First-principles data

Within HSE06, Al₃Ga₂InSb₆ (P3m1, #156) (at 4 GPa) is found to have a lattice parameter a of 4.302 Å, a lattice parameter c of 21.13 Å, a density of 5.225 g/cm3, a mean nearest-neighbor separation of 2.621 Å, a minimum first-shell coordination distance d_min of Al of 2.604 Å and a longest Al–X distance (X = first-shell neighbor) of 2.626 Å. Experiment gives BiNbO4 (phase not stated) a density of 7.297 g/cm³ (from XRD lattice parameters). Within r2SCAN, BiNbO4 (I41/a) is found to have a lattice parameter a of 5.322 Å, a lattice parameter c of 11.34 Å, a density of 7.564 g/cm3 and a mean nearest-neighbor separation of 1.966 Å. Within r2SCAN, ZnCd₃S₃Te (P3m1, #156) (under biaxial strain of +1.5% in the (0001) plane) is found to have a lattice parameter a of 4.240 Å, a lattice parameter c of 13.66 Å, a density of 4.890 g/cm3, a mean nearest-neighbor separation of 2.517 Å, a minimum first-shell coordination distance d_min of Zn of 2.327 Å and a longest Zn–X distance (X = first-shell neighbor) of 2.520 Å. TiNa₂TeO₆ (R3, #146) was studied in HSE06, where its lattice parameter a equals 5.213 Å, its lattice parameter c equals 15.85 Å, its density equals 4.240 g/cm3, its mean nearest-neighbor separation equals 1.992 Å, its minimum first-shell coordination distance d_min of Ti equals 1.917 Å and its longest Ti–X distance (X = first-shell neighbor) equals 2.024 Å. W₄NbZr (F4̄3m, #216) was studied in r2SCAN, where its lattice parameter a equals 7.553 Å, its density equals 14.18 g/cm3 and its mean nearest-neighbor separation equals 2.822 Å. As measured, unstrained N2 (P63/mmc) has a = 4.05, c = 6.604 Å (45 K). As measured, unstrained N2 (β, hcp, P63/mmc) has a density of 0.982 g/cm³ (45 K, X-ray diffraction). Within HSE06+D3, elemental nitrogen (N) (P6₃/mmc, #194) (+3% axial strain in the [112̄0] direction) is found to have a lattice parameter a of 3.664 Å, a density of 1.062 g/cm3, a mean nearest-neighbor separation of 1.102 Å, a minimum first-shell coordination distance d_min of N of 1.102 Å, a longest N–X distance (X = first-shell neighbor) of 1.102 Å and an average lateral strain of -0.921 %. Within r2SCAN, Ga₂InN₃ (P3m1, #156) (under biaxial strain of +1.2% in the (0001) plane) is found to have a lattice parameter a of 3.338 Å, a lattice parameter c of 8.101 Å, a density of 6.293 g/cm3, a mean nearest-neighbor separation of 1.978 Å, a minimum first-shell coordination distance d_min of Ga of 1.924 Å and a longest Ga–X distance (X = first-shell neighbor) of 2.020 Å. In the lab, unstrained IrO2 (rutile, P42/mnm) shows a = 4.49, c = 3.14 Å. In the lab, unstrained IrO2 (tetragonal, P42/mnm) shows a density of 11.72 g/cm³. Within r2SCAN, rutile iridium(IV) oxide (-1.5% axial strain in the [001] direction) is found to have a lattice parameter a of 4.511 Å, a lattice parameter c of 3.114 Å, a density of 11.75 g/cm3, a mean nearest-neighbor separation of 1.958 Å, a minimum first-shell coordination distance d_min of Ir of 1.958 Å and a longest Ir–X distance (X = first-shell neighbor) of 1.985 Å.